{"compound": "Ba3Ir4SrTa4", "space_group": "I4mm, tetragonal", "method": "PET-MAD-S 1.6 (machine-learned potential)", "cell volume per atom [Å^3/atom]": 28.1}
{"compound": "AsMnOZn", "space_group": "P4/nmm, tetragonal", "system": "neutral O self-interstitial (O_{i}), 32-atom cell", "method": "WC", "remark": "doubtful", "total magnetic moment per cell [Bohr magnetons]": 1.284}
{"compound": "CdZn3Se3Te", "space_group": "Imm2", "method": "PET-OMat-S (machine-learned potential)", "cell volume per atom [Å^3/atom]": 26.6}
{"compound": "SrAgO2", "space_group": "C2/m", "method": "DFT-LDA", "me* [m_0]": 0.34}
{"compound": "AsTi2", "space_group": "P31m, trigonal", "system": "Ta substitutional on Ti (Ta_{Ti}) (11-fold site), 1 in 18", "method": "GGA-PBEsol", "density of states N(E) averaged over approximately EF ± 0.4 eV [states/eV per atom]": 0.892}
{"compound": "Pb2HgS2I2", "space_group": "C2/m", "system": "(010) surface, 4.4 Å film", "method": "HISS", "calculated band gap [eV]": 3.43}
{"compound": "TaTi2SnSe8", "space_group": "P3m1", "system": "neutral Se vacancy (site 2 of 8), 36-atom cell", "method": "MS-B86bl", "density of states N(E) averaged over approximately EF ± 0.4 eV [states/eV per atom]": 0.343}
{"compound": "barium triselenide", "space_group": "Pc, monoclinic", "system": "neutral Se vacancy defect (Vac_{Se}) (site 2 of 3), 32-atom cell", "observed": "undoped BaSe3 (P-421m): band gap 1.6 eV (powder, optical absorption edge)", "method": "PBE0", "calculated largest energy gap near the Fermi level [eV]": 2.216, "calculated energy gap between occupied and unoccupied states [eV]": 2.216}